Calculated properties

Within MS-B86bl, Al2GaSb3 in P3m1, No. 156 (P3m1 configuration, 33% heteroatomic pairs) is found to have a V/N of 29.8 Å³/atom.
Zn2MoTi2Zr in Cmmm, No. 65 was studied in HSE12s, where its V/N equals 16.7 Å³/atom.
C2I4O2Pt2 in C2/c, No. 15 (under 4 GPa pressure) was studied in PET-OMat-S+D3(BJ) (machine-learned potential), where its V/N equals 22.7 Å³/atom.
Within DFT (PBEsol), ZnPb4SeTe4 in R3m, No. 160 is found to have a V/N of 30.3 Å³/atom.
SnPb2MgS4 in C2/m, No. 12 was studied in r2SCAN meta-GGA, where its V/N equals 24.0 Å³/atom.
Within r2SCAN meta-GGA, Co2TiHfB6 in C2/m, No. 12 (under 5 GPa pressure) is found to have a V/N of 8.5 Å³/atom.
Bi2CaHg2Na2 in R-3m, No. 166 ((0001) in-plane biaxial strain of +2%) was studied in MACE-MPA-0 (machine-learned potential), where its V/N equals 32.3 Å³/atom.
Within PBEsol+D3(BJ), CsICl6 in R-3, No. 148 ((0001) in-plane biaxial strain of -3%) is found to have a V/N of 26.0 Å³/atom.
AlV3Mn2S8 in R-3m, No. 166 was studied in HSE06 hybrid DFT, where its V/N equals 19.0 Å³/atom.
CoIrFe4Si2 in P-4m2, No. 115 was studied in SevenNet-l3i5 (machine-learned potential), where its V/N equals 11.5 Å³/atom.
Within DFT (PBEsol), AlB3As4 in R3m is found to have a V/N of 15.7 Å³/atom.
Al3In3P5Sb in P3m1, No. 156 was studied in MS-B86bl, where its V/N equals 24.7 Å³/atom.
Al8Cu2W in C2/m, No. 12 was studied in r2SCAN meta-GGA, where its V/N equals 14.7 Å³/atom.
Within PET-OMat-S (machine-learned potential), Co6USc3Ge2 in P3m1, No. 156 ((0001) in-plane biaxial strain of +3%) is found to have a V/N of 14.9 Å³/atom.
Within DFT (PBEsol), Ca3MgS4 in Cmmm is found to have a V/N of 21.2 Å³/atom.
Within DFT (PBEsol), TiNi in P31m, No. 157 (uniaxial [0001] strain of -2%) is found to have a V/N of 13.0 Å³/atom. As measured, unstrained TiNi (P21/m) has a volume of 13.69 Å³/atom (diffraction).
Cd3Nb in Pm-3m, No. 221 was studied in MACE-MPA-0 (machine-learned potential), where its V/N equals 19.5 Å³/atom. Measurements on it find a volume of 18.72 Å³/atom (diffraction).
Hg4Se3S in Cm, No. 8 was studied in r2SCAN+D3(BJ), where its V/N equals 26.8 Å³/atom.
antiperovskite SnBa3O was studied in r2SCAN+SOC, where its V/N equals 32.7 Å³/atom. When SnBa3O (Pm-3m) is measured, the volume is 32.34 Å³/atom (diffraction).
ε1-Cu3Ge in Pmmn (+2% uniaxial strain along [100]) was studied in DFT (PBEsol), where its V/N equals 12.3 Å³/atom.
Co13Ti3 in P-6m2, No. 187 was studied in MACE-MPA-0 (machine-learned potential), where its V/N equals 11.6 Å³/atom.
Hg8Ge in I4/mmm, No. 139 was studied in PET-MAD-S 1.6 (machine-learned potential), where its V/N equals 24.8 Å³/atom.
Within HSE06 hybrid DFT, InS (indium monosulfide) in Pnnm, No. 58 (uniaxial [001] strain of +1%) is found to have a V/N of 25.6 Å³/atom. As measured, unstrained InS (Pnnm) has a volume of 23.29 Å³/atom (diffraction).
Sn3Ge5Se8 in P1, No. 1 was studied in r2SCAN+rVV10, where its V/N equals 25.1 Å³/atom.
Ge4SSeTe2 in P4/mmm was studied in r2SCAN meta-GGA, where its V/N equals 24.0 Å³/atom.
Within HSE06 hybrid DFT, IrKTe2 in P-3m1, No. 164 is found to have a V/N of 28.1 Å³/atom.
Hf3PtS2Se6 in P2/m (+0.5% uniaxial strain along [010]) was studied in r2SCAN+D3(BJ), where its V/N equals 23.7 Å³/atom.
Sn2InAuNi8 in P3m1, No. 156 (under 16 GPa pressure) was studied in r2SCAN+SOC, where its V/N equals 12.4 Å³/atom.
SnAl2BaO6 in R-3, No. 148 was studied in r2SCAN meta-GGA, where its V/N equals 14.2 Å³/atom.
AlZnSbSe in R3m, No. 160 was studied in PBEsol+U, where its V/N equals 25.8 Å³/atom.
MgPd5Sn in P4/mmm was studied in rVV10, where its V/N equals 17.7 Å³/atom.
Within rev-vdW-DF2, WCl3Br in C2/m (at 1 GPa) is found to have a V/N of 23.1 Å³/atom.